Formula, Symmetry, System, lab value, Method, Remark, Calculated direct band gap [eV]
Cs2 F6 Ni1, Fm-3m, -, -, hybrid DFT (HSE06), -, 4.316
Hf1 I1 N1, -, "two-dimensional (2D) nanosheet, -1% biaxial strain in its plane", -, HSEsol, -, 2.937
CdI2-type HfSe2, -, -, "smallest direct gap = 2.02 eV (1T, reflectivity)", GW (G₀W₀@PBE), -, 2.140
CsCl-type RbI, Pm-3m, "+2% biaxial strain in the (001) plane, other dimensions held", "unstrained RbI (rocksalt, Fm-3m): band gap = 6.1 eV", DFT (r2SCAN), -, 4.190
rock salt CsI, -, -3% biaxial strain in the (001) plane, unstrained CsI (Pm-3m): band gap = 6.2 eV, DFT-PBE, -, 4.133
Ba2BiTaO6, C2/m, -, "Ba2BiTaO6 (R-3): band gap = 3.2 eV (film, 40 nm, optical absorption)", PBE0@PBE, -, 4.326
Ge5SiN8, R-3m, -, -, mBJ, -, 3.542
wurtzite MgO, -, -, "MgO (rock-salt, Fm-3m): band gap = 7.8 eV (approximate)", HSE06@PBE, -, 5.068
antifluorite Li2O, -, +3.6% biaxial strain in the (001) plane, -, GW (G₀W₀@PBE), -, 6.993
Cd1 Te2 Zn1, P-4m2, -, -, optB88-vdW, -, 0.586
Pb2HfZrO6, Fm-3m, on the lattice of Pb2HfTiO6, -, DFT-PBEsol, -, 2.375
In1 N6 Sc5, Cmmm, +1.5% biaxial strain in the (100) plane, -, r²SCAN0, -, 2.618
Ba1 C2 Cl2 N2 Pb1 S2, Pm, -, -, HSE06@PBE, -, 3.987
α-Ge3N4, -, -, -, DFT-PBEsol, -, 2.280
Ga1 Ir4 Li1 O8, F-43m, -, -, DFT (r2SCAN), -, 0.716
Cd1 Hg1 S1 Te1, Pmm2, +2% biaxial strain in the (001) plane, -, PBE0, -, 1.273
Pb2 S3 Se1 Sn2, R3m, +5.4% shear strain between [0001] and [1-100], -, DFT (LDA), "doubtful: the k-points may have missed a band edge, or a crossing of bands", 0.367
Bi1 Li1 O6 Ti2, R3, -, -, DFT-PBE, -, 2.948
Cd1 Mg1 S1 Se1, P3m1, -, -, GW (G₀W₀@PBE), -, 2.544
Cd2Zn2Se2TeS, P3m1, on the lattice of Hg2Zn2Se2TeS, -, r²SCANh, -, 0.833
paraelectric LiTaO3, -, -, LiTaO3 (R3c): smallest direct gap = 4.9 eV (298 K), PBE0@PBE, -, 5.792
Ba2BiSbO6, Fm-3m, -, -, DFT-PBE, -, 2.716
Ni2In-type Rb2S, P63/mmc, -, -, hybrid DFT (HSE06), -, 3.174
HfO2, P42/nmc, -, "HfO2 (monoclinic, P21/c): smallest direct gap = 5.61 eV (powder, 300 K, diffuse reflectance)", PW91, -, 4.782
Br4 Tl1 Y1, Cmmm, -, -, WC, -, 2.766
Ca2 O6 Sn1 Ti1, P4/mmm, -, -, hybrid DFT (HSE06), -, 4.030
Al2 Ga4 P5 Sb1, Cm, +0.8% biaxial strain in the (010) plane, -, HSE06@PBE, -, 1.290
Al1 Ga2 In1 O6, R3, -1.5% biaxial strain in the (0001) plane, -, DFT-PBEsol, -, 2.983
Ge3 Si5, P-43m, at 1.5 GPa, -, hybrid DFT (HSE06), -, 1.012
Hf1 O8 Sn3, P-42m, -, -, HSE06@PBE, -, 3.389
O3 Sr1 Ti1, Pm, on the lattice of BaTiO3, "unstrained O3 Sr1 Ti1 (perovskite, Pm-3m): smallest direct gap = 3.75 eV (ellipsometry)", GW (G₀W₀@PBE), -, 4.242
Hf1 O8 Ti3, R-3m, -, -, DFT-PBE, -, 1.616